Computed values

| Formula | Space group | Case | Method | V/N [Å³/atom] | measured |
|---|---|---|---|---|---|
| orthorhombic Li2MnSnO4 | Imma | - | PBE+U | 10.8 | - |
| Hg4ZnTe5 | I-4m2 | - | PBE+D3 | 34.7 | - |
| hexagonal ZrNi6Si6 | P6/mmm | - | PBEsol | 12.1 | - |
| orthorhombic iron distannide | Fmmm | - | SevenNet-0 (machine-learned potential) | 18.6 | FeSn2 (I4/mcm): volume 18.97 Å³/atom (diffraction) |
| CsH2PO4 | P21 | -0.8% biaxial strain in the (001) plane | PBE+D3(BJ) | 14.8 | unstrained CsH2PO4 (P21): volume 14.64 Å³/atom (diffraction) |
| fluorite-type nickel disilicide | - | - | PBEsol | 13.0 | volume 13.17 Å³/atom (diffraction) |
| monoclinic Hg5Se2Te3 | C2 | under biaxial strain of -1.5% in the (001) plane | LDA | 29.9 | - |
| InGa2AlSb4 | Cm | +1% uniaxial strain along [100] | MACE-MPA-0 (machine-learned potential) | 31.5 | - |
| rhombohedral In2Ga3As5 | R3m | - | GFN1-xTB (tight binding) | 24.8 | - |
| orthorhombic In3GaTe2Se2 | F222 | -1% uniaxial strain parallel to [001] | PET-MAD-S 1.6 (machine-learned potential) | 29.7 | - |
| monoclinic Mg2Zn3O5 | Cm | - | PBE | 12.3 | - |
| monoclinic InGa4ScN6 | Cm | - | PBEsol | 12.4 | - |
| orthorhombic WMo2N3 | Cmc2_1 | pressurized to 2.5 GPa | r2SCAN | 10.0 | - |
| ilmenite-type magnesium titanate | - | - | PET-OMAD-S (machine-learned potential) | 10.2 | volume 10.25 Å³/atom (diffraction) |
| cubic Zr3Cd | Pm-3m | - | PET-OMat-S (machine-learned potential) | 22.1 | - |
| BiPO5 | Cc | - | r2SCAN+D3(BJ)-ATM | 13.8 | - |